Computed values

[TM] MgIrZn2 (I-4m2), (100) surface, 7.5 Å film: work function = 4.05 eV
[PBEsol+SOC] (100) PuMn2Si2 surface (I4/mmm, tetragonal), 3.8 Å film (remark: doubtful): work function = 3.84 eV
[GGA-PBEsol] (100) IrAsTe surface (Pmn21, orthorhombic), 17.7 Å film: work function = 4.87 eV
[r²SCAN] Fe5Ni, thin film exposing the (010) face, about 15 Å thick ({110} on the underlying cubic axes), with Cr for the outermost Fe (remark: doubtful: the result may owe much to the strain of another method's geometry): work function = 4.09 eV
[GGA-PBEsol] La2Ni3Ge (P-6m2), (11-20) surface, 8.2 Å film: work function = 3.65 eV
[GGA-PBEsol] TiTa2Ru4Al (R-3m), (11-20) surface, 8.7 Å film: work function = 4.69 eV
[GGA-PBEsol] (100) orthorhombic LuFeO3 surface, 8.3 Å film (remark: doubtful): work function = 4.48 eV [expt.: LuFeO3 (hexagonal, P63cm): work function 4.6 eV (film, (001) face, UPS)]
[GAM] (0001) PdNi2Sn4 surface (R-3m, rhombohedral), 8.9 Å film: work function = 3.79 eV
[GGA-PBEsol] (11-20) InGa4Bi surface (P6/mmm, hexagonal), 7.1 Å film: work function = 4.08 eV
[HISS] PdAuIn2, thin film exposing the (110) face, about 12 Å thick, with Cu for the outermost In (remark: doubtful): work function = 4.68 eV
[GGA-PBEsol] RuNi4Al5 (C2/m), (110) surface, 7.7 Å film: work function = 4.63 eV
[r²SCAN] (010) Pd3NiZn2 surface (Cmmm, orthorhombic), 6.3 Å film (remark: doubtful): work function = 4.64 eV